Computed values

With r²SCAN, we obtain for C substituting for P in Y2PF3 (Cmmm) (1 in 4) a substitutional energy of 3.57 eV.
Calculations on AlInGa6As8 (Pm) with LDA yield a theoretical energy band gap of 0.39 eV.
With MACE-MPA-0 (machine-learned potential), we obtain for rock-salt TaC (Fm-3m) an isotropic shear modulus μ (Hill approximation) of 213.8 GPa, a VRH-averaged elastic modulus E of 541.2 GPa, an elastic stiffness constant C11 of 746.0 GPa, an elastic stiffness constant C12 of 204.4 GPa, an elastic stiffness constant C44 of 182.5 GPa and a Poisson's ratio νH in the Hill approximation of 0.266. When it is measured, the shear modulus is 220 GPa (B1, 300 K), the Young's modulus is 487 GPa (nanoindentation), the C11 is 550 GPa (B1, single crystal, neutron data), the C12 is 150 GPa (B1, single crystal, neutron data), the C44 is 153 GPa (B1, single crystal, ultrasonics) and the Poisson's ratio is 0.24 (298 K).
Calculations on a neutral Ta vacancy in ferroelectric LiTaO3 (R3c) (40-atom cell, from the pure elements) with r²SCAN yield an energy of formation of 19.19 eV.
With GGA-PBE, we obtain for β-CoAl a N(E) within ~0.2 eV of EF of 0.396 states/eV per atom.
With PET-MAD-S 1.6 (machine-learned potential), we obtain for Hf3ZrNb4N8 (P-6m2) a volume of 11.1 Å^3/atom.
Calculations on ordered Cd0.5Zn0.5Cl2 (C2/m) with GLLB-SC (remark: doubtful) yield a reciprocal of the direction-averaged inverse hole effective mass of 1.537 m_e.
Calculations on the (110) face of Heusler MnRh2Ge (Fm-3m) (8.5 Å slab) with CHGNet 0.3.0 (machine-learned potential) yield a surface energy γ of 0.79 J/m².
Calculations on a neutral interstitial H atom in ordered Ge0.9Si0.1 (R3m) (supercell size: 40 atoms) with GGA-PBEsol yield a maximum atomic displacement in the host lattice of 0.470 Å.
With HSE, we obtain for the (110) face of ZnTe (8.5 Å slab) a theoretical energy band gap of 2.78 eV. In the lab, bulk ZnTe (F-43m) shows a band gap of 2.26 eV.
With GGA-PBEsol, we obtain for Sc at the Hf position (site 3 of 3) in Hf5Co4Ni (P4/mmm) (doped with 20% scandium) (remark: doubtful) a N(E) within ~0.4 eV of EF of 0.920 states/eV per atom, a net spin magnetic moment per cell of 0.000 μB and a highest spin moment of any atom of 0.000 μB.
With rev-vdW-DF2, we obtain for AlSe (C2/m) a reciprocal of the direction-averaged inverse hole effective mass of 0.407 m_e.
With GGA-PBEsol, we obtain for MoN (I4/mmm) a volume of 11.4 Å^3/atom. Experimentally, MoN (P63mc) has a volume of 10.01 Å³/atom (diffraction).
Calculations on a neutral interstitial H atom in tetragonal γ-LiAlO2 (relative to the pure elements, supercell of 32 atoms) with PET-OMat-S+D3(BJ) (machine-learned potential) yield an energy of formation of 2.40 eV.
Calculations on Cs2SiF6 (Fm-3m) with GGA-PBEsol yield a conduction-band effective mass of 0.50 m_e.
With MACE-MPA-0 (machine-learned potential), we obtain for a sheet of InP (P4/nmm) (4L) (remark: doubtful: it includes the strain energy of another functional's geometry) a cleaving energy of -0.25 J/m².
With GGA-PBEsol, we obtain for the (100) face of Mg3F2Br4 (I4/mmm) (3.9 Å slab) a mean NN distance of 2.237 Å, a slab thickness between the outermost nuclei of 3.545 Å and a shortest interatomic contact of 1.770 Å.
With HSE06@PBE, we obtain for the (0001) face of hexagonal LaCl3 (P63/m) (8.7 Å slab) a theoretical energy band gap of 6.55 eV. Measurements on bulk LaCl3 (P63/m) find a band gap of 7.0 eV.
With GGA-PBE, we obtain for MgSiN2 (P3m1) a lattice parameter a of 3.108 Å, a c of 5.299 Å, a density of 3.011 g/cm^3, a mean NN distance of 1.793 Å and an average distance between Si and its 4 nearest neighbours of 1.850 Å. As measured, MgSiN2 (Pna21) has a density of 3140 kg/m³, or 3.14 g/cm³ (ceramic, 300 K).
Calculations on ordered Ta0.25Nb0.75N (P-6m2) with r2SCAN+rVV10 yield a N(E) within ~0.4 eV of EF of 0.085 states/eV per atom.
With PBE+D4, we obtain for the (001) face of AuGa (Pnma) (6.5 Å slab) (remark: doubtful) a N(E) within ~0.2 eV of EF of 0.288 states/eV per atom.
With revPBE, we obtain for the (10-10) face of wurtzite GaP (P63mc) (16.8 Å slab) an electron affinity of 3.59 eV. When GaP (cubic, F-43m) is measured, the electron affinity is 3.8 eV.
With HSE06@PBE, we obtain for Pb substituting for Sn in ZnSnF6 (Pm) (1 in 4) (remark: doubtful) a theoretical largest gap near EF of 2.766 eV.
With GGA-PBE, we obtain for the (11-20) face of ordered Ta0.5Nb0.5P (P-6m2) (9.9 Å slab) a N(E) within ~0.2 eV of EF of 0.494 states/eV per atom.
With GGA-PBEsol, we obtain for the (100) face of PtIrGeSi (Pmn21) (7.2 Å slab) a mean NN distance of 2.369 Å, a slab thickness between the outermost nuclei of 5.915 Å and a shortest interatomic contact of 2.321 Å.
Calculations on Mn2FeCo2Ni7 (Pm) with MACE-MPA-0 (machine-learned potential) yield an isotropic shear modulus μ (Hill approximation) of 98.32 GPa, a VRH-averaged elastic modulus E of 251.2 GPa, a maximum phonon frequency at Γ (simulation cell) of 263.3 cm-1, a mixing enthalpy with respect to P2/m Mn3Co2Ni7 and P2/m Fe3Co2Ni7 of 2.793 meV atom⁻¹, a Poisson's ratio νH in the Hill approximation of 0.278 and a longitudinal wave speed cL in a polycrystal of 6.138 km s⁻¹.
Calculations on Zr2CN (C2/m) with LDA yield a ΔEf of -1.45 eV/atom.
With GGA-PBE, we obtain for Sb at the Cr position in a sheet of CrMn2O6 (substituted fraction x = 1/4) a lattice parameter a of 5.075 Å, a vertical distance between the top and bottom atoms of 1.989 Å, a doped-site bond distance d_avg, averaged over the 6 nearest neighbours of 2.011 Å and an areal strain based on area per atom of 2.213 %.
Calculations on a neutral In vacancy in InS (C2/m) (+1% biaxial (001) strain, 36-atom supercell, In-rich conditions) with PBE+D3(BJ) yield an energy of formation of 2.42 eV.
Calculations on the (11-20) face of In3As2Sb (P3m1) (6.6 Å slab) with MACE-MPA-0 (machine-learned potential) yield a surface energy γ of 0.43 J/m².
With GGA-PBEsol, we obtain for VOF (R-3m) a lattice parameter a of 3.351 Å and a c of 17.62 Å.
Calculations on the (0001) face of α-quartz SiO2 (P3221) (7.3 Å slab) with GGA-PBE yield an electron affinity of 4.84 eV. Measurements on SiO2 (phase not stated) find an electron affinity of 0.9 eV.